DFT results

Q: What does RPBE give for tetragonal CeC$_2$?
A: The lattice constant a is 3.812 Å and the lattice constant c is 6.352 Å.
Experimentally, it has a = 3.89, c = 6.49 Å (C11).

Task: estimate the PET-MAD (a learned potential that was trained on r²SCAN), at its own relaxed structure and not DFT's result for C15 YIr$_2$ in Fd$\bar{3}$m.
Answer: atomic volume 18 Å3/atom
As measured, YIr2 (Fd-3m) has a volume of 17.58 Å³/atom (diffraction).

Task: estimate the OFR2 result for hexagonal Mn5Si3 in P63/mcm.
Answer: total magnetic moment per atom 1.5 μ_B/atom

Task: estimate the r²SCAN+U result for Mn2O3 in Pbca.
Answer: atomic volume 11 Å3/atom
When it is measured, the volume is 10.44 Å³/atom (diffraction).

Task: estimate the vdW-DF3-opt2 result for α-TiPt.
Answer: atomic volume 15 Å3/atom
Experimentally, TiPt (Pm-3m) has a volume of 16.26 Å³/atom (diffraction).

Q: What does SCAN give for potassium indium sulfide (KInS$_2$) in C2/c?
A: The atomic volume is 28 Å3/atom.
In the lab, it shows a volume of 27.91 Å³/atom (diffraction).

Task: estimate the r²SCAN+D4 result for lanthanum boride (LaB$_6$) in Pm$\bar{3}$m.
Answer: bulk elastic modulus 183 GPa
In experiments on it, the bulk modulus is 173 GPa (CaB6 type).

Q: What does revTPSS give for rock-salt AgBr in Fm$\bar{3}$m?
A: The atomic volume is 24 Å3/atom.
Experiment gives it a volume of 24.04 Å³/atom (diffraction).